Simulation summary

AgCu$_{3}$Al$_{6}$ in P3m1, #156 by AM05 -> V/N 15 Å³/atom
C$_{6}$H$_{10}$N$_{22}$O$_{4}$ in P-1, #2, pressurized to 1.5 GPa by PET-OMAD-S+D3(BJ) (machine-learned potential) -> V/N 9 Å³/atom; vs observed: C6H10N22O4 (P-1) at ambient pressure: volume 10.11 Å³/atom (173 K, diffraction)
GeCl$_{3}$ in R-3, #148 by HSE06+D3 -> V/N 33 Å³/atom
C$_{2}$H$_{12}$F$_{6}$N$_{6}$Ti in C2/m, #12, pressurized to 4 GPa by r2SCAN+D3(BJ) -> V/N 8 Å³/atom
FePt2Ni in P2/m by LDA -> V/N 13 Å³/atom
Ba$_{2}$Bi$_{2}$O$_{7}$ in Imma, #74 by r2SCAN -> V/N 16 Å³/atom
SrPd$_{2}$In in Pmma, #51 by PBEsol -> V/N 22 Å³/atom
CsTcF6 in R-3m, -3% biaxial strain in the (0001) plane by PET-OMat-S (machine-learned potential) -> V/N 19 Å³/atom
Co$_{6}$BSiGe in P-6, #174, non-spin-polarized by r2SCAN -> V/N 10 Å³/atom
Ta$_{2}$Nb$_{2}$CN$_{3}$ in Cm, #8 by PBEsol -> V/N 11 Å³/atom
KRhF$_{6}$ in R-3, #148, under biaxial strain of -1% in the (10-10) plane by r2SCAN -> V/N 14 Å³/atom
Al2Se3S2 in Cm by r2SCAN+D3(BJ) -> V/N 23 Å³/atom
RhAgCu$_{2}$ in Pmm2, #25 by HSE06 -> V/N 14 Å³/atom
MgCd$_{2}$Hg$_{2}$S$_{5}$ in R3m, #160 by PBEsol -> V/N 25 Å³/atom
Au$_{3}$InSn$_{2}$ in P6/mmm, #191 by PBEsol -> V/N 23 Å³/atom
ZnInGeAs$_{3}$ in Cm, #8, under biaxial strain of +3% in the (001) plane by MACE-MPA-0 (machine-learned potential) -> V/N 26 Å³/atom
InPd$_{6}$Te in P4/mmm, #123 by PBEsol -> V/N 16 Å³/atom
Sn$_{2}$CdS$_{3}$ in I4/mmm, #139, I4/mmm atomic arrangement by PBEsol -> V/N 23 Å³/atom
SrMgSi in Pnma, #62 by PET-MAD-S 1.6 (machine-learned potential) -> V/N 25 Å³/atom
TiTa$_{2}$Nb$_{4}$ in C2/m, #12 by PET-OMat-S (machine-learned potential) -> V/N 18 Å³/atom
RhSeBr in P3m1 by BEEF-vdW -> V/N 25 Å³/atom
Y$_{4}$Po$_{3}$Te in Pm-3m, #221 by PET-MAD-S 1.6 (machine-learned potential) -> V/N 31 Å³/atom
6H-SiC in P63mc, started as P63mc (form 1) by PET-OMAD-S (machine-learned potential) -> V/N 10 Å³/atom; vs observed: volume 10.36 Å³/atom (6-layer polytype, diffraction)
TaTi3O8 in R-3 by MACE-MPA-0 (machine-learned potential) -> V/N 10 Å³/atom